Calculated properties

Within HSE03+SOC, the V-Ir compound V5Ir in Cmmm, no. 65 is found to have a near-Fermi-level density of states (DOS, window half-width ≈ 0.2 eV) of 0.536 states/eV per atom.

Measurements on FeB (Pnma) find an ordered moment of 1.1 μB (for Fe, 4 K, magnetisation). Within DFT (PBEsol), FeB (iron monoboride) in Cmcm, no. 63 is found to have a near-Fermi-level density of states (DOS, window half-width ≈ 0.2 eV) of 0.802 states/eV per atom, an average Fermi velocity of 2.503 10⁵ m/s, a spin polarization around the Fermi energy of -55.23 % and a largest single-site spin moment (m_max) of 1.179 μ_B.

Within PBEsol+SOC, Ag2SeTe2 in C2/m, no. 12 is found to have a near-Fermi-level density of states (DOS, window half-width ≈ 0.2 eV) of 0.525 states/eV per atom.

the Gd-Ir-Ga compound GdIr2Ga2 in I4/mmm, no. 139 (-1% axial strain in the [001] direction) was studied in DFT (PBEsol), where its near-Fermi-level density of states (DOS, window half-width ≈ 0.2 eV) equals 0.516 states/eV per atom, its spin polarization around the Fermi energy equals -14.56 %, its largest single-site spin moment (m_max) equals 7.026 μ_B, its energy relative to the unstrained structure equals 0.724 meV/atom and its axial stress under uniaxial loading (tensile positive) equals -1.450 GPa.

Within r2SCAN meta-GGA, the Nb-Ni-Sn compound NbNiSn in F-43m, no. 216 (at p = 3 GPa) is found to have a near-Fermi-level density of states (DOS, window half-width ≈ 0.2 eV) of 1.124 states/eV per atom and an average Fermi velocity of 2.444 10⁵ m/s.

Within HSE06 hybrid DFT, the Co-Hf-Ga compound Co2HfGa in P4/mmm, no. 123 ((001) biaxial strain, ε∥ = +3%, ε⊥ = 0) is found to have a near-Fermi-level density of states (DOS, window half-width ≈ 0.2 eV) of 0.390 states/eV per atom, an average Fermi velocity of 4.453 10⁵ m/s, an energy relative to the unstrained structure of 29.76 meV/atom and an average in-plane normal stress (+ tensile, − compressive) of 11.09 GPa.

Within HSE06 hybrid DFT, the Ta-Nb compound TaNb7 in P4/mmm, no. 123 (in the TaW7 lattice) is found to have a near-Fermi-level density of states (DOS, window half-width ≈ 0.2 eV) of 1.054 states/eV per atom.

Within SCAN, the Ti-Co-Al compound TiCoAl5 in P4/mmm, no. 123 is found to have a near-Fermi-level density of states (DOS, window half-width ≈ 0.2 eV) of 0.360 states/eV per atom.

the Lu-Pt compound LuPt in Cmcm, no. 63 (in the YPt lattice) was studied in HSE06 hybrid DFT, where its near-Fermi-level density of states (DOS, window half-width ≈ 0.2 eV) equals 0.514 states/eV per atom and its average Fermi velocity equals 6.107 10⁵ m/s.

Within r2SCAN meta-GGA, beta-magnesium silver antimonide (ε_biax = +0.75% in the (100) plane) is found to have a near-Fermi-level density of states (DOS, window half-width ≈ 0.2 eV) of 0.111 states/eV per atom, an energy relative to the unstrained structure of 0.950 meV/atom and an average in-plane normal stress (+ tensile, − compressive) of 0.861 GPa.

the Cu-In compound Cu3In in Pm-3m, no. 221 was studied in MS2, where its near-Fermi-level density of states (DOS, window half-width ≈ 0.2 eV) equals 0.282 states/eV per atom and its average Fermi velocity equals 11.69 10⁵ m/s.

the V-Co-Zn compound VCo3Zn2 in P4/mmm, no. 123 was studied in HSE06 hybrid DFT, where its near-Fermi-level density of states (DOS, window half-width ≈ 0.2 eV) equals 0.310 states/eV per atom.

Within r2SCAN meta-GGA, BaZnGe in P63/mmc (+2.4% biaxial strain in the (0001) plane, other dimensions held) is found to have a near-Fermi-level density of states (DOS, window half-width ≈ 0.2 eV) of 0.152 states/eV per atom, an energy relative to the unstrained structure of 10.72 meV/atom and an average in-plane normal stress (+ tensile, − compressive) of 2.504 GPa.

NiSbSe in Pmn2_1, no. 31 was studied in WC, where its near-Fermi-level density of states (DOS, window half-width ≈ 0.2 eV) equals 0.579 states/eV per atom.

the yttrium cobalt germanide YCo2Ge2 in I4/mmm, no. 139 (ε_biax = -3% in the (001) plane) was studied in BEEF-vdW, where its near-Fermi-level density of states (DOS, window half-width ≈ 0.2 eV) equals 0.491 states/eV per atom, its energy relative to the unstrained structure equals 19.03 meV/atom and its average in-plane normal stress (+ tensile, − compressive) equals -6.928 GPa.

Within DFT-LDA, the hafnium tin zirconium nitride HfSn3Zr4N2 in Fmmm, no. 69 (in the HfTi3Zr4N2 lattice) (remark: doubtful) is found to have a near-Fermi-level density of states (DOS, window half-width ≈ 0.2 eV) of 0.507 states/eV per atom.